{"compound": "bismuthinite (Bi2S3)", "space_group": "Pnma, orthorhombic", "system": "under uniaxial strain of -2.4% in the [001] direction, other dimensions fixed", "method": "rVV10", "remark": "without LO-TO splitting", "top optical phonon [cm-1]": 281}
{"compound": "Cr2Ge2STe3", "space_group": "R3m", "method": "LDA", "density of states within about 0.2 eV of the Fermi level [states/eV per atom]": 0.311, "spin polarisation near the Fermi level [%]": 99.23, "largest spin moment on one atom [μB]": 4.138}
{"compound": "orthorhombic Rb2AgBr3Cl", "space_group": "Amm2, orthorhombic", "method": "PBEsol", "density of states within about 0.2 eV of the Fermi level [states/eV per atom]": 0.447, "shear modulus (Hill average) [GPa]": 6.12, "Young's modulus (Hill average) [GPa]": 15.53, "Poisson's ratio (Hill average)": 0.269, "longitudinal speed of sound in a polycrystal [km/s]": 2.279, "transverse speed of sound in a polycrystal [km/s]": 1.280}
{"compound": "rhombohedral BaSr2Sc4O9", "space_group": "R-3m, rhombohedral", "method": "rigid-ion Morse (force field)", "volume [Å³/atom]": 14.3}
{"compound": "tetragonal Sc4HfRu", "space_group": "P4/mmm, tetragonal", "method": "r2SCAN+rVV10", "energy of formation [eV/atom]": -0.22}
{"compound": "orthorhombic BAl4As4Sb", "space_group": "Imm2, orthorhombic", "method": "LDA", "volume [Å³/atom]": 21.5}
{"compound": "Ir6PbGe5", "space_group": "R32", "method": "SevenNet-0 (machine-learned potential)", "bulk modulus [GPa]": 151}
{"compound": "rhombohedral InGa5B2P8", "space_group": "R3m, rhombohedral", "system": "in the unit cell of InGa5B2As8", "method": "HISS+SOC", "computed band gap [eV]": 1.04}
{"compound": "cubic Be4SO3", "space_group": "P-43m, cubic", "method": "r2SCAN+D4", "static permittivity": 9.2}
{"compound": "PbFe2I6", "space_group": "C2/m", "system": "on the lattice of PbMn2I6", "method": "rVV10", "lowest optical phonon at the zone centre (negative if imaginary) [cm⁻¹]": 24.58}
{"compound": "BeCdSi2Bi4", "space_group": "I-4", "method": "r2SCAN+SOC", "density of states within about 0.2 eV of the Fermi level [states/eV per atom]": 0.067}
{"compound": "VPt3", "space_group": "Pm-3m", "experimental value": "volume = 14.59 Å³/atom (diffraction)", "method": "r2SCAN", "volume [Å³/atom]": 14.8}
{"compound": "L12 FePd3", "space_group": "Pm-3m, cubic", "method": "HSE06", "volume [Å³/atom]": 14.5}
{"compound": "rhombohedral In6BP4As3", "space_group": "R3m, rhombohedral", "method": "r2SCAN", "computed band gap [eV]": 0.00}
{"compound": "cubic CeAu2Mg", "space_group": "Fm-3m, cubic", "method": "TASK", "remark": "doubtful", "mean Fermi velocity [10⁵ m/s]": 3.575}
{"compound": "trigonal Pb3SeTe2", "space_group": "P-3m1, trigonal", "method": "r2SCAN", "lattice constant a [Å]": 4.537, "lattice constant c [Å]": 11.11, "density [g/cm³]": 8.011, "mean distance to the nearest neighbour [Å]": 3.186}
{"compound": "rhombohedral In3GaSe3S", "space_group": "R3m, rhombohedral", "system": "3 GPa", "method": "B3PW91", "computed smallest direct gap [eV]": 1.534}
{"compound": "Sc2InAlN4", "space_group": "Pm", "system": "+2% uniaxial strain along [010]", "method": "r2SCAN", "static permittivity": 12.7}
{"compound": "HfZrSe2Te2", "space_group": "Cm", "system": "+1.5% biaxial strain in the (100) plane", "method": "rVV10", "remark": "without LO-TO splitting", "top optical phonon [cm-1]": 207}
{"compound": "orthorhombic BeZnS2", "space_group": "Pmn21, orthorhombic", "method": "r2SCAN", "volume [Å³/atom]": 16.9}
{"compound": "GaGeTe", "space_group": "C2/m", "system": "+2.25% uniaxial strain along [100]", "method": "rVV10", "remark": "doubtful: it relaxed to a cell whose proportions differ from the given one's by over 8%", "volume [Å³/atom]": 29.5}
{"compound": "baddeleyite-type HfO2", "system": "uniaxial [100] strain of -2.4%", "experimental value": "unstrained HfO2 (monoclinic, P21/c): thermal conductivity = 1.14 W/(m K)", "method": "PET-MAD-S 1.6 (machine-learned potential)", "mean lattice thermal conductivity at 300 K [W/(m K)]": 13.01, "mean lattice thermal conductivity at 300 K with a single isotope of each element [W/(m K)]": 13.07}
{"compound": "orthorhombic Au2ZnSiS4", "space_group": "Pmn21, orthorhombic", "system": "(001) biaxial strain, ε = -3.6%", "method": "HSE06", "computed smallest direct gap [eV]": 2.384}
{"compound": "tetragonal Cs4Li4Te3Se", "space_group": "I4mm, tetragonal", "method": "rMGGAC", "hole mass (harmonic mean over directions) [m_e]": 0.949}
{"compound": "trigonal Al3Rh2", "space_group": "P-3m1, trigonal", "method": "PET-OMat-S (machine-learned potential)", "remark": "without LO-TO splitting", "top optical phonon [cm-1]": 336}
{"compound": "monoclinic Ba2CaB2SeS5", "space_group": "Cm, monoclinic", "method": "HSE06", "volume [Å³/atom]": 24.8}
{"compound": "cubic YTiInGa", "space_group": "F-43m, cubic", "system": "in the unit cell of YScInGa", "method": "LDA", "net moment [μB/atom]": 0.18}
{"compound": "tetragonal ScAgS2", "space_group": "P-421m, tetragonal", "method": "TM", "volume [Å³/atom]": 18.9}
{"compound": "Ag2SiS3", "space_group": "Cc", "system": "at 2 GPa", "experimental value": "Ag2SiS3 (monoclinic, P21/c) at ambient pressure: density = 4.3988 g/cm³ (calculated from X-ray cell)", "method": "PBEsol", "lattice constant a [Å]": 6.432, "lattice constant b [Å]": 11.99, "lattice constant c [Å]": 6.380, "density [g/cm³]": 4.745, "mean distance to the nearest neighbour [Å]": 2.220, "shortest distance from S to its first shell of neighbours [Å]": 2.076}
{"compound": "tetragonal AlSb", "space_group": "P42/mnm, tetragonal", "experimental value": "AlSb (F-43m): band gap = 1.6 eV (300 K)", "method": "HSE06", "computed band gap [eV]": 1.34}
{"compound": "orthorhombic PdPt5Ag2", "space_group": "Immm, orthorhombic", "system": "uniaxial [001] strain of +0.8%", "method": "r2SCAN", "density of states within about 0.2 eV of the Fermi level [states/eV per atom]": 0.859, "energy relative to the unstrained cell [meV/atom]": 0.466, "uniaxial stress, positive in tension [GPa]": 1.124}
{"compound": "Au3SnBiSb", "space_group": "Cmcm", "method": "PBEsol", "transverse speed of sound in a polycrystal [km/s]": 1.251, "elastic Debye temperature [K]": 147.2}